crystal & space group & measured & method & K$_{0}$ [GPa] \\
\hline
MgTl$_{2}$Cl$_{8}$ & C2/m & - & r2SCAN+rVV10 & 17 \\
LiPdSn2 & R3m & - & r2SCAN & 59 \\
rock-salt ZnO & Fm-3m & bulk modulus 194 GPa (powder, 300 K, high-pressure X-ray diffraction) & r2SCAN & 193 \\
NiSc$_{2}$Ge & P2$_{1}$/m & - & r2SCAN+rVV10 & 101 \\
Al$_{24}$CoY$_{7}$O$_{48}$ & C2 & - & r2SCAN & 159 \\
orthorhombic BeSiN$_{2}$ & - & - & r2SCAN & 236 \\
ULa$_{6}$O$_{12}$ & R-3 & - & r2SCAN+rVV10 & 131 \\
Pd$_{2}$CeSi$_{2}$ & I4/mmm & - & r2SCAN & 127 \\
ScNi$_{4}$Bi$_{3}$O$_{12}$ & P1 & - & r2SCAN+U+rVV10 & 153 \\
InZn$_{2}$CuS$_{4}$ & I-4 & - & r2SCAN & 76 \\
SnAlZr$_{4}$C$_{2}$ & P-6m2 & - & r2SCAN & 135 \\
melilite-type ZnBa$_{2}$Ge$_{2}$OS$_{6}$ & - & - & r2SCAN+rVV10 & 48 \\
Bi$_{3}$La$_{4}$ & I-43d & - & r2SCAN+rVV10 & 54 \\
Pd$_{15}$RhB$_{8}$ & Cm & - & r2SCAN & 186 \\
Pt$_{16}$Y$_{15}$LaP$_{16}$ & Fmm2 & - & r2SCAN & 136 \\
GaNb$_{3}$C$_{2}$ & P6$_{3}$/mmc & - & r2SCAN & 219 \\
Chevrel-phase Mo$_{3}$Se$_{4}$ & - & - & r2SCAN & 31 \\
Rh$_{15}$Ni$_{8}$CuO$_{32}$ & Cm & - & r2SCAN+U & 192 \\
V$_{2}$Si & Pnma & - & r2SCAN & 142 \\
BaYCuTe3 & Cmcm & - & r2SCAN+rVV10 & 42 \\
RhScSi & Pnma & - & r2SCAN & 159 \\
Mn$_{13}$Ge$_{2}$ & C2/m & - & r2SCAN & 81 \\
Pb31OsSe32 & Fmm2 & - & r2SCAN+rVV10 & 51 \\
MnF$_{2}$ & Pbcn & MnF2 (P42/mnm): bulk modulus 88.3 GPa (single crystal, Voigt-Reuss-Hill average of measured single-crystal constants) & r2SCAN+U & 81 \\